Li₄Fe₃NiO₈ [R3̄m, no. 166], -3.6% (0001) biaxial strain by WC -> magnetization M 0.32 μB/atom
La₃TiAl₂O₉ [P4/mmm, no. 123], -2% axial strain in the [110] direction by DFT-PBE -> magnetization M 0.05 μB/atom
Fe₇Mn [Cmmm, no. 65] by optB88-vdW -> magnetization M 2.01 μB/atom
NiFe [C2/m, no. 12], -1.5% (001) biaxial strain by DFT (LDA) -> magnetization M 1.61 μB/atom; vs experiment: unstrained Fe0.5Ni0.5 (alloy, Fm-3m): saturation moment per atom 1.65 μB (magnetisation)
iron diantimonide (FeSb₂) [I4/mcm, no. 140], +1% axial strain in the [001] direction by DFT-PBEsol -> magnetization M 0.00 μB/atom
CrMoN2 [Pmm2], on the lattice of WMoN2 by DFT-PBEsol -> magnetization M 0.26 μB/atom
MgCdTi₄O₈ [F4̄3m, no. 216] by DFT-PBEsol -> magnetization M 0.13 μB/atom
CrCoSeTe, freestanding sheet by revPBE (remark: doubtful) -> magnetization M 0.27 μB/atom
Fe5Co3 [Cmmm] by DFT-PBEsol -> magnetization M 2.29 μB/atom
FeNi₂Ge [P4/mmm, no. 123], +1% (001) biaxial strain by DFT-PBEsol (remark: not the ground state) -> magnetization M 0.59 μB/atom
Ta₄Cr₂B [Fd3̄m, no. 227] by DFT-PBE -> magnetization M 0.00 μB/atom
LaMnSbO [P4/nmm, no. 129] by DFT-r2SCAN (remark: not the ground state) -> magnetization M 1.08 μB/atom
dichromium pentafluoride (Cr₂F₅) [C2/c, no. 15] by DFT-PBE -> magnetization M 1.00 μB/atom
Mn₂V₃O₈ [P6₃mc, no. 186] by DFT-r2SCAN -> magnetization M 1.00 μB/atom
RhCo [P-6m2] by DFT-PBEsol -> magnetization M 1.18 μB/atom
FeCoPtNi [Pmmm, no. 47] by SCAN -> magnetization M 1.50 μB/atom; vs experiment: FeCoPtNi (alloy, Fm-3m): saturation moment per atom 1.452 μB (50 K, isothermal magnetization)
CoRuNi₂Si₄ [Pm, no. 6] by DFT-PBE -> magnetization M 0.03 μB/atom
ζ-dimanganese nitride [Pbcn, no. 60], +1.2% axial strain in the [001] direction by PW91 -> magnetization M 1.28 μB/atom
TiVO₄ [P2₁/c, no. 14], -1.6% axial strain in the [100] direction by DFT-PBE -> magnetization M 0.17 μB/atom
Pr₂NiTiO₆ [Fm3̄m, no. 225] by DFT-r2SCAN -> magnetization M 0.60 μB/atom
Ca6ZnCoTi2O12 [R32] by DFT-PBEsol -> magnetization M 0.14 μB/atom
Cs₂NiAuF₆ [Fm3̄m, no. 225] by BLYP -> magnetization M 0.10 μB/atom
ScLuTi₂O₆ [P3̄m1, no. 164] by WC -> magnetization M 0.06 μB/atom
MgNiCr4O8 [F-43m], +3.6% biaxial strain in the (111) plane by DFT (LDA) -> magnetization M 0.90 μB/atom